crystal; space group; system; theory; result; experiment
InAlN2; Pna21; -; r2SCAN+rVV10; net magnetic moment μ 0.00 μ_B/atom; -
Ge2Si; Imma; -; r2SCAN; "mass density 4.40 g cm⁻³; E_hull (compound itself excluded from the hull) 7 meV/atom; cohesive energy 4.13 eV atom⁻¹"; -
YBeAlO4; Pnma; -; r2SCAN; net magnetic moment μ 0.00 μ_B/atom; -
Na6SrCaBi2O10; C2; against: water; G0W0 from r2SCAN; bandgap calculated with G0W0 3.57 eV; -
YMoSbO6; P-421m; -; r2SCAN+U+rVV10; "G-modulus 34 GPa; Young modulus 86 GPa"; -
La2TeO6; P321; -; r2SCANh; calculated band gap 4.59 eV; La2TeO6 (P212121): band gap = 4.3 eV (powder, diffuse reflectance)
ω-Zr; P6/mmm; -; r2SCAN; mean atomic volume 23.1 Å^3/atom; Zr (Im-3m): volume = 23.72 Å³/atom (diffraction)
NaInS2 (10-14) surface; R-3m; against: water; r2SCAN+rVV10; "VBM depth below vacuum (semi-local functional) 5.73 eV; semilocal EA 3.37 eV"; -